Simulation summary

1. LaYSc2O6 (Cm, monoclinic), under uniaxial strain of +2.25% in the [100] direction: DFT (r2SCAN) maximum first-shell Y–neighbour separation r_max 2.456 angstrom, mean lateral strain ε_lat -0.414 %
2. HfTi3O8 (Pm, monoclinic): SCAN (remark: doubtful) harmonic average of the effective mass of holes over crystal directions 5.046 m₀
3. Mg5Cd3Se8 (P222, orthorhombic), in the Mg5Cd3S8 lattice: DFT (PBEsol) mean distance to the closest neighbouring atom 2.458 angstrom, mean distance d_avg of the 4 nearest atoms from the Se site 2.475 angstrom
4. CrNbS4, 2D slab: DFT (PBEsol) net magnetization 0.2 μ_B/atom
5. RuPdGe2 (Pmn21, orthorhombic), -0.75% biaxial strain parallel to (100): DFT (r2SCAN) mean atomic volume 15 Å³ per atom
6. TiAl3 (C2/m, monoclinic): DFT-LDA mean atomic volume 16 Å³ per atom
7. SnSi3 (P-4m2, tetragonal), in the GeSi3 lattice: DFT (r2SCAN) second-order elastic constant C33 175.3 GPa, second-order elastic constant C44 59.93 GPa
8. KTaO3 (Pm-3m), +1.6% biaxial strain in the (111) plane: DFT (r2SCAN) (remark: without LO-TO splitting) highest Γ-point phonon frequency 518 cm⁻¹; vs experiment: unstrained KTaO3 (cubic perovskite, Pm-3m): highest zone-centre phonon = 838 cm⁻¹ (295 K, infrared reflectance)
9. ScGdO3 (P3m1, trigonal): DFT (PBEsol) mean atomic volume 12 Å³ per atom; vs experiment: ScGdO3 (Pnma): volume = 12.47 Å³/atom (diffraction)
10. CdHgSeTe (P3m1, trigonal): DFT (r2SCAN) lowest zone-centre optic mode frequency (negative when imaginary) 21.18 cm⁻¹
11. WSiO4 (F-43m, cubic): DFT (PBE) density of states N(E) averaged over approximately EF ± 0.2 eV 0.874 states/eV per atom
12. Ga2InP2As (Imm2, orthorhombic): DFT (PBEsol) heat of formation -0.3 eV per atom
13. TiNi (Pmma, orthorhombic), at 9 gigapascals: PET-OMAD-S (machine-learned potential) enthalpy difference with respect to the CsCl-type structure -39.18 meV per atom
14. Sr2ZrPbO6 (P4/mmm, tetragonal): DFT-LDA (remark: doubtful) harmonic average of the effective mass of holes over crystal directions 0.838 m₀
15. ScSb5O12 (R-3m, rhombohedral): DFT (PBEsol) electron effective mass m* 0.92 m₀
16. HfZr2TiO8 (C222, orthorhombic): DFT (r2SCAN) maximum first-shell Hf–neighbour separation r_max 2.077 angstrom
17. Li4InVO6 (Cm, monoclinic), +1% biaxial strain parallel to (001): DFT (PBEsol) E(ε) − E(0) 0.485 meV per atom, half-trace of the in-plane stress tensor (compression negative) 0.753 GPa
18. Ge5SiN8 (Pm), -3.6% biaxial strain in the (001) plane, other dimensions held: DFT (PBEsol) mean distance to the closest neighbouring atom 1.768 angstrom, shortest bond length from N to its first coordination sphere 1.709 angstrom, maximum first-shell N–neighbour separation r_max 1.840 angstrom
19. Ruddlesden-Popper Sr2HfO4 (I4/mmm, tetragonal): GLLB-SC computed band gap Eg 6.8 eV
20. MgZnTe2 (P3m1, trigonal), (0001) in-plane biaxial strain of +1.6%, no out-of-plane cell relaxation: DFT (PBE) computed band gap Eg 1.2 eV
21. Ru4SiPd (P-6m2, hexagonal): DFT (r2SCAN) (remark: doubtful: it includes the strain energy of another functional's geometry) heat of formation 0.2 eV per atom
22. CdZnTe2 (R3m, rhombohedral), -1.2% biaxial strain parallel to (0001): PET-OMat-S (machine-learned potential) (remark: without LO-TO splitting) highest Γ-point phonon frequency 166 cm⁻¹
23. Ge2S3Se (P3m1): PBE+D3(BJ) mean atomic volume 20 Å³ per atom
24. PdNi4Si10 (Immm, orthorhombic): DFT (PBEsol) computed band gap Eg 0.0 eV